Computed values

GaGeTe (space group R-3m) / r2SCAN meta-GGA / volume 28.7 Å³/atom
Ti5CN4 (space group R-3m) / r2SCAN meta-GGA / volume 9.6 Å³/atom
La2Mn6CrRh7O24 (space group R-3) / HSE06 hybrid DFT / volume 10.4 Å³/atom
RbNi2Al9 (space group P6/mmm) / r2SCAN meta-GGA / volume 17.8 Å³/atom
ScNiZn (space group Pnma) / r2SCAN meta-GGA / volume 15.3 Å³/atom
Sr17Cu18AuP18 (space group C2) / r2SCAN meta-GGA / volume 20.6 Å³/atom
brookite TiO2 / r2SCANh / volume 10.6 Å³/atom; vs lab value: volume 10.72 Å³/atom (diffraction)
Ba2Ni2Hg (space group Cmmm) / r2SCAN meta-GGA / volume 27.4 Å³/atom
Ba2YMoO6 (space group Fm-3m) / r2SCAN meta-GGA / volume 14.8 Å³/atom
CdZn7Se8 (space group F-43m) / r2SCAN+rVV10 / volume 23.1 Å³/atom
ZrCuSiAs-type LaZnAsO / HSE06 hybrid DFT / volume 19.1 Å³/atom
Hf3P2 (space group Pnma) / r2SCAN meta-GGA / volume 17.9 Å³/atom; vs lab value: volume 17.84 Å³/atom (293 K, diffraction)